First-principles data

Ni2BeSi (Fm-3m) by G0W0 from r²SCAN => G0W0 electron lifetime at 2 eV 6.8 fs, electron IMFP at 2 eV (G0W0) 7.3 nm, electron IMFP at 5 eV (G0W0) 2.7 nm, hot-hole lifetime at 2 eV (G0W0) 5.5 fs, G0W0 hole inelastic mean free path at 2 eV 1.3 nm
Ca1 O3 Pb2 (Pnma) by DFT (r2SCAN) => density ρ 7.11 g/cm³, energy relative to the most stable decomposition products 67 meV per atom, crystal binding energy relative to isolated atoms 4.53 eV atom⁻¹
C2 Fe1 N2 Sr2 (Ibam) by hybrid DFT (HSE06) => calculated direct band gap 1.61 eV
Au2 Ba3 Sn3 (Cmcm) by DFT (r2SCAN) => mean atomic volume 34 Å³ per atom
Cu2In2Se3S (C2) by DFT (r2SCAN) => net magnetization 0.0 μ_B/atom
Hf1 N2 Zr1 (R-3m) by r²SCAN with the coupling to phonons => linear specific heat coefficient at the r2SCAN level 5.47 mJ/(mol K²)
Bi2 Ca3 O1 (Cmcm), pH: 7 by a Pourbaix diagram (r²SCAN+rVV10, with tabulated energies of ions and oxides) => thermodynamic driving force for aqueous decomposition at pH 7 and a potential of 1.23 V 3.09 eV atom⁻¹, fraction of atoms, not counting oxygen and hydrogen, that pass into solution or the gas phase at pH 7 and a potential of 1.23 V 60 %, volume of oxygen-bearing solid decomposition products relative to the original volume at 1.23 V and pH 7 0.5
Al2 Mg1 S2 Te2 (R-3m) by r²SCAN+rVV10 => ΔEf -1.0 eV atom⁻¹
Al1 Cu2 In1 O4 (P-3m1) by DFT (r2SCAN) => density ρ 5.88 g/cm³, energy relative to the most stable decomposition products 121 meV per atom, crystal binding energy relative to isolated atoms 4.84 eV atom⁻¹
CdI2-type SiS2 (P-3m1) by TASK => calculated Eg^dir − Eg (TASK) 0.64 eV
K1 S2 Tm1 (R-3m) by the free ion's multiplets => effective magnetic moment of the free f ion at 300 K 7.6 μ_B
BaZnGa (P-6m2) by DFT (r2SCAN) => width of the energy window where the principal components of Re ε differ in sign 0.04 eV, chroma √(a*² + b*²) 13, L* 76, a* 6, yellowness (b*) 11, minimum principal-axis plasma energy ħω_p,min 2.01 eV